compound	system	functional	remark	largest atomic spin magnetic moment [μ_B]	experimental value
β-V2O5	Br_O (site 5 of 5), 1 of 20 replaced	r2SCAN	doubtful: differences from other cells or methods may come from unequal k-meshes, smearings or other settings	0.236	-
LiNbO3-type TiNiO3	-	HSE06	not the ground state	1.704	TiNiO3 (R-3): ordered moment = 2.25 μB (powder, for Ni, neutron diffraction)